Calculated properties

| Crystal | Space group | Case | Functional | Remark | Result | expt. |
|---|---|---|---|---|---|---|
| wurtzite OZn | - | (10-10)-oriented surface, 8.4 Å thick layer | PBE+D3 | - | γ_surf 1.4 J/m^2 | - |
| gallium aluminum arsenide (Ga2AlAs3) | Imm2, orthorhombic | (010)-oriented surface, 12.1 Å thick layer | GGA-PBEsol | - | mean distance to the closest neighbouring atom 2.448 Å; height difference between the highest and lowest nuclei in the film 10.53 Å; shortest interatomic distance 2.434 Å | - |
| rock-salt NZr | - | (001)-oriented surface, 13.8 Å thick layer | rVV10 | - | E_vac − EF 2.6 eV | NZr (Fm-3m): work function 3.9 eV |
| AsGa3P2 | I-4m2, tetragonal | neutral vacant Ga site (next to 4 P), 30-atom host supercell | LDA | - | avg. 1NN radial relaxation around the defect (+ outward, − inward) -0.200 Å; maximum host-atom displacement 0.201 Å | - |
| Pb3SSeTe | P3m1 | (11-20) surface, 6.4 Å film | GGA-PBEsol | - | calculated energy gap 0.4 eV | - |
| AuCu3-type Ga3Lu | - | - | GGA-PBEsol | - | lattice parameter a 4.144 Å | a = 4.169 Å (diffraction) |
| barium platinum silicide (BaPtSi3) | I4mm, tetragonal | (100)-oriented surface, 8.8 Å thick layer | GGA-PBEsol | - | γ_surf 1.0 J/m^2 | - |
| orthorhombic O3RuSr | - | (001)-oriented surface, 5.5 Å thick layer | GGA-PBE | - | calculated energy gap 0.0 eV | bulk O3RuSr (Pnma): band gap 0 eV (a metal, no gap) |
| InGaSe2 | C2/m | sheet, 1 layer | PBE+D3(BJ) | - | E_f -0.3 eV/atom | - |
| barium telluride (BaTe3) | P-421m, tetragonal | (100)-oriented surface, 4.0 Å thick layer | GGA-PBEsol | - | E_vac − E_CBM 3.7 eV | - |
| GeSi3O8 | C2 | Al substituting for Si (site 1 of 2), 1 in 6 | r²SCAN | - | lattice parameter a 7.178 Å; lattice constant b 7.176 Å; c-axis lattice parameter 6.948 Å; ⟨d⟩ from the doped site to its 4 NNs 1.732 Å; relative change in mean atomic volume 3.795 % | - |
| A-type La2O3 | - | substitutional P impurity at the O site (6-fold site), doped at 1 in 18, biaxially strained by +1.5% in the (0001) plane | PBE+D3 | - | total spin moment ms of the cell 1 Bohr magnetons; maximum local spin moment 0.666 Bohr magnetons | - |
| mercury sulfide (HgS) | - | (110)-oriented film, ~10 Å thick, outermost S replaced by Te | LDA | - | E_vac − E_CBM 4.7 eV | - |
| Ta2C | R-3m | (10-11) surface, 13.2 Å film | GGA-PBEsol | doubtful: the cells may differ in a second way, such as a distortion that only some of them made, so their differences needn't come from the stated change | DOS within ~0.2 eV of EF 0.453 states/eV per atom | - |
| BaBiCa2N | P4/mmm, tetragonal | - | GGA-PBEsol | - | maximum zone-centre phonon frequency ω_max of the modelled cell 282.8 cm-1 | - |
| P4Si3 | I-43d, cubic | neutral vacant Si site, 28-atom host supercell | revTPSS | doubtful: the average over energy may be far from the value at the Fermi level itself, and can even change the other way | DOS within ~0.4 eV of EF 0.292 states/eV per atom | - |
| lead bromide (PbBr2) | - | 2D slab | r²SCAN | - | ionization potential (IP) 7.3 eV | - |
| calcite-type FeBO3 | R-3c | - | r²SCAN | not the ground state | spin polarization near EF -20.21 %; maximum local spin moment 4.212 Bohr magnetons | ordered moment 4.7 μB (for Fe, at 77 K) |
| MnP-type GeNi | - | (010)-oriented surface, 7.0 Å thick layer | LDA | doubtful: it includes the strain energy of another functional's geometry | γ_surf 1.8 J/m^2 | - |
| chalcopyrite As2GeMg | - | - | r²SCAN | - | E_f -0.4 eV/atom | - |
| W-Mo compound WMo2 | P-3m1, trigonal | +1.2% biaxial epitaxial strain on (0001), i.e. {111} referred to the cubic parent cell | GGA-PBEsol | - | DOS within ~0.4 eV of EF 0.609 states/eV per atom | - |
| Pt-Ni-Cu-Al compound PtNiCuAl3 | P4mm, tetragonal | - | revTPSS | - | DOS within ~0.4 eV of EF 0.302 states/eV per atom | - |
| niobium rhenium silicide (NbReSi) | P31m, trigonal | substitutional As impurity at the Si site (6-fold site), 1-in-9 replacement | GGA-PBE | - | energy of substitution 1.2 eV | - |
| tungsten molybdenum nitride (WMoN) | I41md, tetragonal | - | GGA-PBE | - | volume per atom 12 Å^3/atom | - |